First-principles data

We ran rVV10 on W4S2Te3Se3 (No. 6) and found that its min. optical phonon freq. at Γ (imag. as negative) is 21.02 cm⁻¹.
When Na2Al2As3 (P21/c) is calculated with DFT-PBEsol, the min. optical phonon freq. at Γ (imag. as negative) is 32.56 cm⁻¹.
We ran DFT (r2SCAN) on ScIn2Ga2N5 (No. 44) and found that its min. optical phonon freq. at Γ (imag. as negative) is 78.11 cm⁻¹.
We ran DFT-PBEsol on c-boron nitride (-1% (111) biaxial strain) and found that its min. optical phonon freq. at Γ (imag. as negative) is 1051 cm⁻¹, its relative permittivity εr (electronic contribution, averaged over directions) is 4.615, its directionally averaged long-wavelength refractive index is 2.148 and its refractive index difference ne − no is 0.016. Experimentally, unstrained BN (cubic, F-43m) has an electronic permittivity of 4.5 (300 K). Experimentally, unstrained BN (hexagonal layered (hBN), P63/mmc) has a size of the birefringence of 0.9 (single crystal, at 250 nm, optically negative, imaging spectroscopic ellipsometry). Experimentally, unstrained BN (zincblende, F-43m) has a refractive index of 2.1.
When CoNi2Ga (P4/mmm) is calculated with DFT (r2SCAN), the min. optical phonon freq. at Γ (imag. as negative) is 173.6 cm⁻¹.
We ran PET-MAD-S 1.6 (machine-learned potential) on ZnTiCl6 (No. 225) and found that its min. optical phonon freq. at Γ (imag. as negative) is -66.26 cm⁻¹.
When TiW3C2N2 (No. 156) is calculated with PET-OMat-S (machine-learned potential), the min. optical phonon freq. at Γ (imag. as negative) is 83.49 cm⁻¹.
When TaCoIrNi (No. 47) is calculated with DFT (LDA), the min. optical phonon freq. at Γ (imag. as negative) is 126.6 cm⁻¹.